Calculated properties

Crystal	Space group	System	Functional	Remark	Result	observed
CoGeV	Pnma	+2% (100) biaxial strain	OFR2	-	DOS within ~0.4 eV of E_F 0.960 states/eV per atom	-
Hf₃N₆Sc₂Y	C2/m	ε_biax = +3% in the (010) plane, all other strains zero	DFT-PBEsol	-	computed E_gap 0.0 eV	-
Ca₃N₆W₂	I4/mmm	-	DFT-PBEsol	-	ΔE_f -1.0 eV atom⁻¹	-
Al₂CaSb	P4/mmm	-	r²SCAN+SOC	-	DOS within ~0.2 eV of E_F 0.425 states/eV per atom	-
Au₂V	Cmcm	-1.5% (001) biaxial strain	DFT-PBEsol	-	unit cell dimension a 8.291 Å; cell length b 4.707 Å; unit cell dimension c 4.819 Å; ρ_calc 15.71 g/cm3; mean nearest-neighbor separation 2.706 Å; smallest first-neighbour distance of vanadium 2.706 Å	Au2V (Cmcm): a = 8.482, b = 4.81, c = 4.684 Å (diffraction, on the paper's own axes)
CHCl₃	P6₃	at p = 3 GPa	r²SCAN+D3(BJ)	-	electron effective mass 1.26 m₀	-
AgCs₂F₆Sb	Fm3̄m	in the Cs₂KSbF₆ lattice	DFT-HSE06	-	computed E_g^dir 4.248 eV; median of the energy distribution of optical transitions 11.62 eV	-
Ge₂Ni₂PtTi	P4mm	-	DFT-HSE06	-	V/N 14 Å3/atom	-
Sr2UMnO6	Fm-3m	-	DFT-PBEsol	-	ΔE_f -2.8 eV atom⁻¹	-
Ga₆O₁₂SSr₄	I4̄3m	+2.25% (001) biaxial strain	PET-OMat-S (machine-learned potential)	-	V/N 19 Å3/atom	-
RhGa2	Fm-3m	on the lattice of RhSn2	PET-OMat-S (machine-learned potential)	-	polycrystalline longitudinal elastic wave velocity v_l 2.848 km/s; v_t (polycrystal) 1.913 km/s; Debye temperature from elastic constants 222.2 K	-
Ba₂MnO₆Se	P4/mmm	-	DFT-PBEsol	not the ground state	ΔE_f -2.0 eV atom⁻¹	-
Ag₂O₃Si	P2₁2₁2₁	-0.8% uniaxial deformation along [010]	DFT-PBEsol	-	V/N 13 Å3/atom	unstrained Ag2O3Si (P212121): volume = 13.35 Å³/atom (diffraction)
IrRe₃	Pm3̄m	+2% (001) biaxial strain	HSE12	-	computed E_gap 0.0 eV	-
FePd7	Fm-3m	-	DFT (LDA)	-	V/N 14 Å3/atom	-
AlFe₂Pt₃	Cmmm	in the ferromagnetic phase	DFT-PBEsol	-	unit cell dimension a 3.879 Å; cell length b 11.65 Å; unit cell dimension c 7.248 Å; ρ_calc 14.68 g/cm3; mean nearest-neighbor separation 2.627 Å	-